formula	space group	method	magnetic moment [μB per atom]	measured
RbGa2AlF8	Cmme	r2SCAN+rVV10	0.0	-
Fe2AlB2	Pbam	r2SCAN	0.6	FeAl0.5B (alloy, Cmmm): saturation moment per atom = 0.488 μB (5 K, SQUID saturation magnetization)
ScNiAs	P63/mmc	r2SCAN	0.0	-
RuRh2	P-3m1	PBEsol	0.0	-
BaBeTe2	I-42d	r2SCAN	0.0	-
Hf2TaC3	Immm	r2SCAN	0.0	-
RbKSn2	I41/acd	r2SCAN+rVV10	0.0	-
Pt14Te25	P3	r2SCAN+rVV10	0.0	-